1. ordered Ga0.5Al0.5P0.25Sb0.25As0.5 (space group Fmm2): revPBE0+SOC volume 23.9 A^3/atom
2. ordered Sr0.25Ca0.75S (space group P4/mmm): PBEsol volume 23.5 A^3/atom
3. TaSiC2 (space group P63mc): PBEsol volume 12.2 A^3/atom
4. α-PbO2 (space group Pbcn), +0.5% uniaxial strain along [100]: PET-OMAD-S+D3(BJ) (machine-learned potential) volume 13.4 A^3/atom [observed: unstrained PbO2 (Pbcn): volume = 13.49 Å³/atom (diffraction)]
5. PbF2 (space group P42/mnm): PET-OMAD-S (machine-learned potential) volume 20.4 A^3/atom [observed: PbF2 (Fm-3m): volume = 17.38 Å³/atom (diffraction)]
6. Cd6SSe5 (space group P3m1): AM05 volume 28.1 A^3/atom
7. Hf2VSe4Te2 (space group P3m1): r2SCAN+rVV10 volume 25.7 A^3/atom
8. β-NaS (space group P63/mmc): r2SCAN volume 22.0 A^3/atom [observed: NaS (R-3m): volume = 26.23 Å³/atom (diffraction)]
9. SrCaAuSb (space group F-43m): PET-OMAD-S (machine-learned potential) volume 27.2 A^3/atom
10. YAuF6 (space group R-3): HSE06 volume 18.8 A^3/atom
11. cuprite (Cu2O): vdW-DF-cx volume 12.9 A^3/atom [observed: volume = 12.97 Å³/atom (diffraction)]
12. ordered AgIn0.5Ga0.5Te0.5Se1.5 (space group P1): HISS volume 27.7 A^3/atom
13. A15 V3Sn: CHGNet 0.3.0 (machine-learned potential) volume 15.3 A^3/atom [observed: volume = 15.23 Å³/atom (diffraction)]
14. La4Ti3O12 (space group R-3), -1.2% biaxial strain in the (11-20) plane: r2SCAN volume 12.1 A^3/atom [observed: unstrained La4Ti3O12 (R-3): volume = 12.33 Å³/atom (diffraction)]
15. Ba2NH (space group P-3m1): rVV10 volume 23.1 A^3/atom [observed: Ba2NH (R-3m): volume = 23.97 Å³/atom (293 K, diffraction)]
16. Ti2HgI2Br2 (space group C2/m): HISS volume 32.2 A^3/atom
17. Sr2CaRuSe6 (space group I4/m): mBEEF volume 26.4 A^3/atom
18. Nb2AuC (space group R-3m): r2SCAN+D3(BJ)-ATM+SOC volume 14.9 A^3/atom
19. cinnabar CdTe, +2.4% biaxial strain in the (10-10) plane: r2SCAN volume 32.2 A^3/atom [observed: unstrained CdTe (F-43m): volume = 34.01 Å³/atom (diffraction)]
20. La2O2Se (space group P-3m1), at 0.5 GPa: HSE06 volume 20.5 A^3/atom [observed: La2O2Se (P-3m1) at ambient pressure: volume = 20.44 Å³/atom (diffraction)]
21. Pd (space group Fm-3m): mBEEF volume 14.7 A^3/atom [observed: volume = 14.71 Å³/atom (diffraction)]
22. Cs2HgSnSe4 (space group I-4): PET-OMAD-S (machine-learned potential) volume 35.2 A^3/atom
23. HgAu2ZnGa (space group P3m1): r2SCAN volume 19.6 A^3/atom
24. CrMn2Ru (space group Fm-3m): r2SCAN volume 14.3 A^3/atom
25. YTa2Ni2 (space group I4/mmm): N12 volume 17.5 A^3/atom
26. Cr3N (space group P6322), -1.5% biaxial strain in the (0001) plane: r2SCAN+rVV10 volume 9.8 A^3/atom
27. Hf4AgCu (space group P4/mmm): PBEsol volume 19.0 A^3/atom
28. AuCu I, -1.6% uniaxial strain along [001]: PET-OMat-S (machine-learned potential) volume 14.9 A^3/atom [observed: unstrained AuCu (P4/mmm): volume = 14.39 Å³/atom (diffraction)]
29. Cu7Si (space group Fm-3m): r2SCAN volume 11.5 A^3/atom
30. ordered In0.25Al0.75P0.25As0.75 (space group Pmm2), -2% uniaxial strain along [010]: PBEsol volume 23.2 A^3/atom
31. Pt2CoAl3 (space group P4/mmm), +0.75% uniaxial strain along [110]: PET-OMAD-S (machine-learned potential) volume 13.3 A^3/atom
32. YRu2AlSi (space group I4mm): r2SCAN volume 17.3 A^3/atom